{"formula": "SnSbAsO₆", "sg": "P312, trigonal", "xc": "HSE06 hybrid DFT", "remark": "without LO-TO splitting", "ω_max(Γ) [1/cm]": 705}
{"formula": "In2Ga2BAs5", "sg": "I-4m2", "xc": "MACE-MPA-0 (machine-learned potential)", "remark": "without LO-TO splitting", "ω_max(Γ) [1/cm]": 378}
{"formula": "Zn₂TiO₄ (zinc orthotitanate)", "sg": "Imma, orthorhombic", "xc": "r2SCAN meta-GGA", "remark": "without LO-TO splitting", "ω_max(Γ) [1/cm]": 688, "experimental value": "Zn2TiO4 (alloy, Fd-3m): highest zone-centre phonon = 721 cm⁻¹ (295 K, polarized Raman)"}
{"formula": "CaSiF₆ (calcium fluorosilicate)", "sg": "Fm-3m, cubic", "xc": "r2SCAN meta-GGA", "remark": "without LO-TO splitting", "ω_max(Γ) [1/cm]": 717}
{"formula": "L12 VRh₃", "case": "-1.2% uniaxial strain along [001]", "xc": "DFT-LDA", "remark": "without LO-TO splitting", "ω_max(Γ) [1/cm]": 244}
{"formula": "ScHBr₂", "sg": "P6₃/mmc, hexagonal", "xc": "r2SCAN+D3(BJ)", "remark": "without LO-TO splitting", "ω_max(Γ) [1/cm]": 1074}
{"formula": "SbGa₃P₄", "sg": "P3m1, trigonal", "xc": "DFT-LDA", "remark": "without LO-TO splitting", "ω_max(Γ) [1/cm]": 374}
{"formula": "LiIrS₂", "sg": "P6₃/mmc, hexagonal", "xc": "PET-OMAD-S (machine-learned potential)", "remark": "without LO-TO splitting", "ω_max(Γ) [1/cm]": 358}
{"formula": "K₂HfNbO₆", "sg": "Fm-3m, cubic", "xc": "DFT (PBEsol)", "remark": "without LO-TO splitting", "ω_max(Γ) [1/cm]": 847}
{"formula": "Hf₈Rh₂AgAu", "sg": "I4/mmm, tetragonal", "case": "-3% biaxial strain in the (110) plane, other dimensions held", "xc": "r2SCAN meta-GGA", "remark": "without LO-TO splitting", "ω_max(Γ) [1/cm]": 191}
{"formula": "L10 VPt", "xc": "PBEsol+D3(BJ)-ATM", "remark": "without LO-TO splitting", "ω_max(Γ) [1/cm]": 245}
{"formula": "NbMo", "sg": "Imma, orthorhombic", "xc": "r2SCAN meta-GGA", "remark": "without LO-TO splitting", "ω_max(Γ) [1/cm]": 253}
{"formula": "CaGa₂Si₂", "sg": "P-3m1, trigonal", "xc": "DFT (PBEsol)", "remark": "without LO-TO splitting", "ω_max(Γ) [1/cm]": 324}
{"formula": "3R-copper indium oxide", "case": "+0.75% uniaxial strain along [11-20]", "xc": "HISS", "remark": "without LO-TO splitting", "ω_max(Γ) [1/cm]": 704, "experimental value": "unstrained CuInO2 (3-layer polytype, R-3m): highest zone-centre phonon = 678 cm⁻¹ (powder, Raman)"}
{"formula": "CaTi2Pt2", "sg": "I4/mmm", "case": "on the lattice of CaZr2Pt2", "xc": "DFT (PBEsol)", "remark": "without LO-TO splitting", "ω_max(Γ) [1/cm]": 234}
{"formula": "Pb4HgSTe4", "sg": "R3m", "xc": "DFT (PBEsol)", "remark": "without LO-TO splitting", "ω_max(Γ) [1/cm]": 182}
{"formula": "InAsSSe₃", "sg": "P1, triclinic", "xc": "optB88-vdW", "remark": "without LO-TO splitting", "ω_max(Γ) [1/cm]": 349}
{"formula": "ZnTiF6", "sg": "Fm-3m", "case": "-1.5% biaxial strain in the (001) plane", "xc": "r2SCAN meta-GGA", "remark": "without LO-TO splitting", "ω_max(Γ) [1/cm]": 708}
{"formula": "SiBr₂Cl", "sg": "C2/m, monoclinic", "case": "at 1.5 GPa", "xc": "MACE-MPA-0+D3(BJ) (machine-learned potential)", "remark": "without LO-TO splitting", "ω_max(Γ) [1/cm]": 609}
{"formula": "Ru2CuAl3", "sg": "P4/mmm", "xc": "HSE12", "remark": "without LO-TO splitting", "ω_max(Γ) [1/cm]": 422}
{"formula": "V₂GaC MAX phase", "case": "+2.4% uniaxial strain along [11-20]", "xc": "r2SCAN meta-GGA", "remark": "without LO-TO splitting", "ω_max(Γ) [1/cm]": 703}
{"formula": "Hg₄Zn₃Se₂Te₅", "sg": "R3m, rhombohedral", "case": "+2.4% biaxial strain in the (11-20) plane", "xc": "PET-OMAD-S (machine-learned potential)", "remark": "without LO-TO splitting", "ω_max(Γ) [1/cm]": 202}
{"formula": "Tl₃In₂Cl₂Br₃", "sg": "Cm, monoclinic", "case": "+2.4% biaxial strain in the (001) plane, other dimensions held", "xc": "r2SCAN meta-GGA", "remark": "without LO-TO splitting", "ω_max(Γ) [1/cm]": 112}
{"formula": "SrPtO3", "sg": "Imma", "case": "-2% biaxial strain in the (100) plane", "xc": "MACE-MPA-0 (machine-learned potential)", "remark": "without LO-TO splitting", "ω_max(Γ) [1/cm]": 574}